DFT results

* Mg2ZnO3 (C2/m), -3% biaxial strain in the (010) plane: PET-OMAD-S (machine-learned potential) E_strained − E_unstrained 20.44 meV per atom, mean in-plane stress σ_∥ (positive = tensile) -11.73 GPa
* O5V2 (P-1), +3% biaxial strain parallel to (100), zero out-of-plane strain: PBE+D3(BJ) mean in-plane stress σ_∥ (positive = tensile) 8.302 GPa
* Br2O2SrZr (P4mm): PBE+D3(BJ) ρ_calc 5.078 g/cm^3, average nearest-neighbour interatomic distance 2.493 angstrom, lattice parameter a 3.768 angstrom, lattice constant c 8.536 angstrom, avg. NN distance at the Sr site (4 neighbors) 2.488 angstrom
* Ruddlesden–Popper Li2Nb2O7Sr (I4/mmm), +1% uniaxial strain parallel to [001]: PBE lattice parameter a 3.972 angstrom, lattice constant c 18.51 angstrom, ρ_calc 4.542 g/cm^3, average nearest-neighbour interatomic distance 2.047 angstrom, shortest Li–neighbor distance in the first coordination shell 2.081 angstrom, longest Li–X distance (X = first-shell neighbor) 2.081 angstrom; vs experiment: unstrained Li2Nb2O7Sr (I4/mmm): a = 3.958, c = 18.011 Å (diffraction)
* MnFePd (P3m1): PW91 (remark: not the ground state) computed bandgap 0.00 eV
* famatinite Cu3SbS4 (I-42m), +0.75% biaxial strain in the (001) plane: MACE-MPA-0 (machine-learned potential) E_strained − E_unstrained 0.398 meV per atom, mean in-plane stress σ_∥ (positive = tensile) 0.428 GPa
* HfMoN2 (P-3m1), biaxially strained by -1.5% in the (0001) plane: PET-OMat-S (machine-learned potential) average volume per atom 10.8 A^3/atom
* ordered Mg0.5Zn0.5Se (P6_3mc), P3m1 atomic arrangement with 50% mixed pairs: MACE-MPA-0+D3(BJ) (machine-learned potential) ΔE relative to the P3m1 ordered structure (25% unlike pairs) 3.024 meV per atom
* Ir7Ni (C2/m): PBEsol shortest Ir–neighbor distance in the first coordination shell 2.661 angstrom, longest Ir–X distance (X = first-shell neighbor) 2.715 angstrom
* ordered Ge2.5Si0.5N4 (R-3m), -1.2% uniaxial strain parallel to [1-100]: r²SCAN (remark: doubtful) harmonic average of the effective mass of holes over crystal directions 0.768 m₀
* ordered Ge2.5Si1.5C (Cm): r²SCAN lattice parameter a 19.02 angstrom, b lattice parameter 3.614 angstrom, lattice constant c 5.134 angstrom, ρ_calc 4.601 g/cm^3, average nearest-neighbour interatomic distance 2.078 angstrom, lattice angle β of the conventional cell 105.4 °
* HfN3TiV (P3m1): PET-OMat-S (machine-learned potential) bulk modulus B_0 238 GPa
* AsBaCa2P (P4mm): PBE ΔE_f -1.04 eV atom⁻¹
* GaGe2S5Sb, ultrathin sheet, keeping the ScGe2SbS5 lattice: AM05 (remark: doubtful) IP 5.34 eV
* alpha-MnTe (P6_3/mmc), biaxially strained by -3% in the (0001) plane: PBEsol net spin moment 0.00 Bohr magnetons per atom
* 1T-SnSe2 (P-3m1), +1.5% uniaxial strain along [11-20]: rSCAN computed bandgap 0.46 eV; vs experiment: unstrained SnSe2 (P-3m1): band gap = 1.0 eV
* Ga2PSb (P-4m2): PBE min. optical phonon freq. at Γ (imag. as negative) 65.83 1/cm
* MgZn4O5 (I-4m2), at 2.5 GPa: r²SCAN lattice parameter a 3.213 angstrom, lattice constant c 22.58 angstrom, ρ_calc 5.212 g/cm^3, average nearest-neighbour interatomic distance 1.961 angstrom, shortest Zn–neighbor distance in the first coordination shell 1.966 angstrom, longest Zn–X distance (X = first-shell neighbor) 1.970 angstrom
* VCuI2H (P2/m): PBEsol avg. NN distance at the H site (2 neighbors) 1.856 angstrom
* InLiTe2 (P3m1): HSE06 computed bandgap 0.53 eV; vs experiment: InLiTe2 (chalcopyrite, I-42d): band gap = 1.46 eV
* NbO5Ta (Pmn2_1), biaxially strained by -1.5% in the (001) plane: HSE06@PBE computed bandgap 3.91 eV
* N8Si3Zr3 (R3), +1% uniaxial strain parallel to [0001]: LDA computed bandgap 2.32 eV
* A15 Cr3Pt (Pm-3n), starting from the Pm-3n structure: AM05 computed bandgap 0.00 eV
* Rb3VF7 (P4/mbm): PBE+U lattice parameter a 8.332 angstrom, lattice constant c 5.964 angstrom